Computed values

## V2FeGe (Ama2)
r²SCAN results
bulk modulus B_0: 172 GPa

## LaIr2P2 (P4/nmm)
r²SCAN results
bulk modulus B_0: 185 GPa

## CuNiF4 (P2_1/c)
r2SCAN+U results
bulk modulus B_0: 114 GPa

## MnFe3B4 (Pmm2)
r²SCAN results
bulk modulus B_0: 241 GPa

## ZrTiPd2 (P2_1/m)
r²SCAN results
bulk modulus B_0: 145 GPa

## Sr2Pd3Au (R-3m)
r²SCAN results
bulk modulus B_0: 89 GPa

## Mg14SnSb (P-6m2)
r²SCAN results
bulk modulus B_0: 43 GPa

## SrZrO3 (R-3)
r²SCAN results
bulk modulus B_0: 125 GPa
experiment: SrZrO3 (Pnma): bulk modulus = 157 GPa (powder, quoted from McKnight et al. and Knight and Bull)